First-principles data

We ran DFT-PBEsol on Sr₂HfNbO₆ (space group P4/mmm, No. 123) and found that its compression modulus is 179 GPa.
When La2Ag3Ni3Al4 (space group Amm2) is calculated with MACE-MPA-0 (machine-learned potential), the compression modulus is 87 GPa.
When zinc-blende mercuric sulfide is calculated with DFT (r2SCAN), the compression modulus is 59 GPa. In experiments on HgS (P3221), the bulk modulus is 19.4 GPa (powder, high-pressure X-ray diffraction to 20 GPa).
We ran DFT-PBEsol on MgCdHgSe₃ (space group P3m1, No. 156) and found that its compression modulus is 50 GPa.
We ran SevenNet-l3i5+D3(BJ) (machine-learned potential) on Cs₂PbCl₃I₃ (space group R3m, No. 160) and found that its compression modulus is 13 GPa.
When GaBP₂ (space group P-4m2, No. 115) is calculated with PET-OMAD-S (machine-learned potential), the compression modulus is 115 GPa.
When CuSnO₃ (copper(II) stannate) (space group C2/m, No. 12) is calculated with SevenNet-l3i5 (machine-learned potential), the compression modulus is 67 GPa.
When Al₃PAsSb (space group P3m1, No. 156) is calculated with DFT-PBE, the compression modulus is 63 GPa.
We ran DFT-PBE on Zn₂PbGeO₆ (space group R3, No. 146) and found that its compression modulus is 147 GPa.
We ran MACE-MPA-0 (machine-learned potential) on InBAsSb (space group Pmm2, No. 25) (remark: doubtful: the cell is unstable against strain in DFT) and found that its compression modulus is 56 GPa.
We ran PET-OMat-S (machine-learned potential) on ScRe2SiC (space group Cmcm) and found that its compression modulus is 208 GPa.
We ran PET-OMat-S (machine-learned potential) on ordered Sn₀.₂Si₀.₈ (space group C2/m, No. 12) (constrained to the GeSi₄ lattice) and found that its compression modulus is 106 GPa.
We ran PET-OMat-S (machine-learned potential) on TiCrN₂ (space group P-3m1, No. 164) and found that its compression modulus is 226 GPa.
When cubic perovskite ScLaO₃ (constrained to the ScInO₃ lattice) is calculated with DFT (r2SCAN), the compression modulus is 191 GPa.
We ran PET-OMat-S (machine-learned potential) on Ti₃MoN₄ (space group Cmmm, No. 65) and found that its compression modulus is 287 GPa.
We ran SevenNet-l3i5 (machine-learned potential) on Co2Mg11 (space group I-43m) and found that its compression modulus is 46 GPa.